DFT results

Formula	Space group	System	Theory	Result	observed
Mg2Cu3ZnO6	Pm	-	r²SCAN+rVV10	average distance from the Cu site to its 4 nearest neighbors 1.980 Å	-
CdZn₂BiSb	P3̄m1, no. 164	(0001) in-plane biaxial strain of -1.5%	DFT-r2SCAN	average volume per atom 24.6 Å³/atom	-
PtCo₂Pd	P3m1, no. 156	-	DFT-PBEsol	density of states within about 0.2 eV of the Fermi energy 0.869 states/eV per atom; mean carrier speed at the Fermi energy 3.834 10⁵ m/s; spin polarization around the Fermi energy -53.55 %; max. atomic spin moment ms 1.820 μ_B; orbital moment m_orb of the most strongly magnetic element 0.094 μ_B; Voigt–Reuss–Hill shear modulus 95.92 GPa	-
ZrPt₅Co₂	I4/mmm, no. 139	treated as non-magnetic	HSE12s	calculated energy band gap 0.00 eV	-
MgPSe₃	R3̄, no. 148	-	SevenNet-0+D3(BJ) (machine-learned potential)	formation energy -0.63 eV atom⁻¹	-
CuAgGeS₃	Cm, no. 8	-	DFT-PBEsol	distance from silver to the closest atom in its first coordination shell 2.482 Å; maximum first-shell bond length around silver 2.500 Å	-
Ti₄Zr₄CN	C2/m, no. 12	-	DFT-PBEsol	density of states within about 0.2 eV of the Fermi energy 1.006 states/eV per atom	-
Al₆N₃As₂Sb	Cm, no. 8	-	SOGGA	calculated energy band gap 0.00 eV	-
La₂YLi₃O₆	C2/m, no. 12	-	DFT-PBEsol	average distance from the Li site to its 2 nearest neighbors 1.782 Å	-
monoclinic NaHO	P21/m	-	DFT-PBEsol	average volume per atom 10.4 Å³/atom	volume = 10.98 Å³/atom (diffraction)
Ti₃Ni₂Zn	P4/mmm, no. 123	-	DFT-PBEsol	density of states within about 0.2 eV of the Fermi energy 1.305 states/eV per atom	-
InAl₂NSb₂	Cm, no. 8	-	DFT-r2SCAN	average volume per atom 22.9 Å³/atom	-